First-principles data

| Compound | Symmetry | System | measured | Functional | Volume [Å³ per atom] |
|---|---|---|---|---|---|
| tetragonal Si3C | P-4m2 | biaxial ε∥ = +1.6%, (001) plane | - | vdW-DF3-opt2 | 15 |
| B-type Y2O3 | - | uniaxial [100] strain of +2.25% | unstrained Y2O3 (Ia-3): volume 14.91 Å³/atom (diffraction) | SevenNet-0+D3(BJ) (machine-learned potential) | 14 |
| rhombohedral MgVI4 | R-3m | - | - | PET-OMat-S+D3(BJ) (machine-learned potential) | 32 |
| tetragonal AgGaTe2 | I-42d | - | volume 29.51 Å³/atom (diffraction) | TPSSh | 31 |
| tetragonal NbAl3 | P4/mmm | - | - | PBEsol | 16 |
| tetragonal Sc2N | I41/amd | - | - | HSE06 | 16 |
| rhombohedral SnS2 | R-3m | - | - | HSE06+D3(BJ) | 22 |
| PtPdAl2 | Fm-3m | - | - | r²SCAN | 14 |